We ran LAK on Ta2AsP3 (P1) and found that its computed Eg is 0.00 eV.
When InGa2As3 (Cmc2_1) is calculated with HLE17, the computed Eg is 0.16 eV.
In experiments on V2O5 (layered bulk V2O5, Pmmn), the optical gap is 2.35 eV (optical measurement from earlier literature). We ran DFT-r2SCAN on V2O5 (Fdd2) and found that its computed Eg is 3.19 eV.
We ran HSE12 on Rb2TeO2F4 (I4/m) (uniaxial strain ∥ [001]: -1.6%) and found that its computed Eg is 5.84 eV.
Experimentally, CaSb2 (P21/m) has a band gap of 0 eV (a metal, no gap). We ran HISS on CaSb2 (P21/m) (remark: doubtful: it relaxed to a cell whose proportions differ from the given one's by over 8%) and found that its computed Eg is 0.00 eV.
When SrB2O4 (Cccm) (on the lattice of CaB2O4) is calculated with DFT-HSE06, the computed Eg is 7.55 eV.
When Ti3NbNi2 (Fmm2) is calculated with r²SCAN+rVV10, the computed Eg is 0.00 eV.
We ran vdW-DF-cx on Mn2IrB2 (Cmmm) and found that its computed Eg is 0.00 eV.
We ran DFT-PBEsol on CuGaAl (P4/nmm) and found that its computed Eg is 0.00 eV.
We ran MVS on Al5As2Sb3 (R-3m) and found that its computed Eg is 0.00 eV.
We ran DFT-HSE06 on HgAlSBr (P3m1) and found that its computed Eg is 1.87 eV.
When MgGaInSe2Te2 (C2) is calculated with HISS, the computed Eg is 2.26 eV.
When SrTi2Pt2 (I4/mmm) is calculated with MS2, the computed Eg is 0.00 eV.
We ran DFT-HSE06 on W4CuAl5 (P4/mmm) and found that its computed Eg is 0.00 eV.
We ran r²SCANh on Al2PAs (P3m1) (under biaxial strain of +2.4% in the (0001) plane, other dimensions fixed) and found that its computed Eg is 2.54 eV.
When Sn2Pb3Se2Te3 (R3m) is calculated with TASK, the computed Eg is 0.97 eV.
When Rb2SrCd2S4 (C2/m) (-1% biaxial strain in the (001) plane) is calculated with DFT-PBEsol, the computed Eg is 1.73 eV.
When Al2BP3 (P3m1) is calculated with DFT-HSE06, the computed Eg is 1.82 eV.
We ran GW (G0W0@HSE06) on K3Sr3P2Sb (P-62m) and found that its computed Eg is 1.27 eV.
We ran DFT-HSE06 on TiNbMoZn (P4mm) and found that its computed Eg is 0.00 eV.
When YNi3Al2 (Cmmm) is calculated with LAK, the computed Eg is 0.00 eV.
We ran DFT-HSE06 on Ba2SeTe (R-3m) and found that its computed Eg is 2.34 eV.
We ran DFT-HSE06 on TlAuI2 (C2/m) (uniaxial strain ∥ [001]: +0.5%) and found that its computed Eg is 2.43 eV.
We ran revTPSS on AgSeO4 (P-1) and found that its computed Eg is 0.00 eV.
When Nb4Rh4Ga2BiSb (I-4) is calculated with DFT-HSE06, the computed Eg is 0.98 eV.
In the lab, unstrained Ta3Si (A15, Pm-3n) shows a band gap of 0 eV (a metal, no gap). When Ta3Si (I4/mmm) (at the lattice parameters of Zr3Si) is calculated with vdW-DF-cx, the computed Eg is 0.00 eV.
In the lab, TiSe2 (1T, normal state (1x1x1), P-3m1) shows a band gap of 0.07 eV (300 K, earlier equilibrium experiments). When TiSe2 (Pbcn) is calculated with DFT-HSE06, the computed Eg is 0.54 eV.
When MgZnSe2 (P-4m2) is calculated with HSE03, the computed Eg is 2.66 eV.
We ran HSE12s on W2IrPt (I4/mmm) and found that its computed Eg is 0.00 eV.
We ran HISS on BAl3Sb4 (R3m) (remark: doubtful) and found that its computed Eg is 0.48 eV.
When Li4AgCl5 (R3m) (+2% uniaxial strain along [1-100]) is calculated with evGW0@r²SCAN, the computed Eg is 5.51 eV.
We ran HISS on AgYSSe (R3m) (at the lattice parameters of NaYSSe) and found that its computed Eg is 3.08 eV.